[MS1] rhombohedral F3LiPb in R3m: volume = 12.5 Å³ per atom
[vdW-DF2] Mg2Zn3CdSe2Te4 in C2: volume = 32.0 Å³ per atom
[GGA-PBEsol] hexagonal CdGaSc in P-6m2: volume = 19.0 Å³ per atom
[GGA-PBEsol] cubic AlMg2NbO6 in Fm-3m: volume = 10.8 Å³ per atom
[SevenNet-0+D3(BJ) (machine-learned potential)] monoclinic NbO4Y in P2/c: volume = 12.4 Å³ per atom; vs expt.: NbO4Y (C2/c): volume 12.36 Å³/atom (diffraction)
[HSE] monoclinic AlAs2GaIn2PSb in Cm: volume = 26.4 Å³ per atom
[LDA] cubic Na4NbO12Ta3 in Im-3m: volume = 12.1 Å³ per atom
[HSE] Ga3AlN3As in Cm: volume = 13.5 Å³ per atom